Computed values

NiSi2 (Fm-3m), at 10 GPa by PBEsol -> ρ(300 K) 11.4 micro-ohm cm; vs experimental value: NiSi2 (Fm-3m) at ambient pressure: resistivity 50 μΩ cm (295 K)
CsCl-type TaMo by r2SCAN -> ρ(300 K) 4.7 micro-ohm cm
hcp Hf (P6_3/mmc) by r2SCAN -> ρ(300 K) 27.4 micro-ohm cm; vs experimental value: resistivity 32.2 μΩ cm (293 K)
Pt2Cu (P-3m1), on the lattice of Al2Cu by PBEsol -> ρ(300 K) 9.8 micro-ohm cm
Mo (Im-3m) by r2SCAN -> ρ(300 K) 5.4 micro-ohm cm; vs experimental value: resistivity 5.03 μΩ cm (near 273 K (temperature printed as 237 K))
AuCu3-type YIn3 (Pm-3m) by r2SCAN -> ρ(300 K) 13.2 micro-ohm cm; vs experimental value: resistivity 8 μΩ cm (single crystal, 295 K, four-wire resistance)
RuCu (P-6m2) by PBEsol -> ρ(300 K) 14.9 micro-ohm cm
TiWAlC (P6_3mc), using the TiWRuC cell parameters by PBEsol -> ρ(300 K) 19.8 micro-ohm cm
LaCu2Si2 (I4/mmm) by PBEsol -> ρ(300 K) 11.9 micro-ohm cm
rock-salt HfC, -0.5% (110) biaxial strain by PBEsol -> ρ(300 K) 13.2 micro-ohm cm; vs experimental value: unstrained HfC (rock salt, Fm-3m): resistivity 45 μΩ cm
Mo3Ag (Pm-3m) by PBEsol -> ρ(300 K) 12.0 micro-ohm cm
fcc Ca (Fm-3m) by PBEsol -> ρ(300 K) 9.7 micro-ohm cm; vs experimental value: resistivity 3.43 μΩ cm (fcc, 273 K)
Hf2Ge (I4/mcm), under biaxial strain of +1.5% in the (001) plane, other dimensions fixed by PBEsol -> ρ(300 K) 26.5 micro-ohm cm; vs experimental value: unstrained Hf2Ge (I4/mcm): resistivity 40 μΩ cm (polycrystal, 293 K, four-probe)
purple plague (AuAl2), +2% (001) biaxial strain by PBEsol -> ρ(300 K) 6.2 micro-ohm cm; vs experimental value: unstrained AuAl2 (face-centred cubic, Fm-3m): resistivity 7.9 μΩ cm
CsCl-type TiRu by PBEsol -> ρ(300 K) 5.2 micro-ohm cm
fcc Au by PBEsol -> ρ(300 K) 2.4 micro-ohm cm; vs experimental value: resistivity 2.2 μΩ cm (fcc, 293 K)
LiPt (P-6m2) by r2SCAN -> ρ(300 K) 4.2 micro-ohm cm
Pt (Fm-3m), +1.2% shear, axes [110] and [001] by PBEsol -> ρ(300 K) 8.2 micro-ohm cm; vs experimental value: unstrained Pt (Fm-3m): resistivity 10 μΩ cm (293 K)
rock-salt TaC (Fm-3m) by r2SCAN -> ρ(300 K) 19.9 micro-ohm cm; vs experimental value: resistivity 30 μΩ cm (fcc, 293 K)
TiMo3 (P4/mmm) by r2SCAN -> ρ(300 K) 7.4 micro-ohm cm
CsCl-type YMg by r2SCAN -> ρ(300 K) 31.3 micro-ohm cm
LiPd7 (Fm-3m) by PBEsol -> ρ(300 K) 11.8 micro-ohm cm
AuZn (Pm-3m), on the lattice of CuZn by PBEsol -> ρ(300 K) 3.2 micro-ohm cm
NiCuAl3 (P3m1) by PBEsol -> ρ(300 K) 4.9 micro-ohm cm
Ti2NbCN2 (I4/mmm) by PBEsol -> ρ(300 K) 17.6 micro-ohm cm
TiTaCN (P3m1) by PBEsol -> ρ(300 K) 22.6 micro-ohm cm
RhAgCu2 (P4/mmm), using the NiAgCu2 cell parameters by PBEsol (remark: doubtful: the k-mesh, or the interpolation on it, may be too coarse) -> ρ(300 K) 8.4 micro-ohm cm
AlB2-type YB2, at 3 GPa by r2SCAN -> ρ(300 K) 14.0 micro-ohm cm; vs experimental value: YB2 (P6/mmm) at ambient pressure: resistivity 39 μΩ cm (298 K)
TaSb2 (I4/mcm) by PBEsol -> ρ(300 K) 35.3 micro-ohm cm
NbRuPtIr (P4mm) by r2SCAN -> ρ(300 K) 16.9 micro-ohm cm
IrCu (P-6m2) by PBEsol -> ρ(300 K) 20.0 micro-ohm cm
WC-type MoP, +1.6% uniaxial deformation along [0001], cell otherwise fixed by r2SCAN -> ρ(300 K) 11.9 micro-ohm cm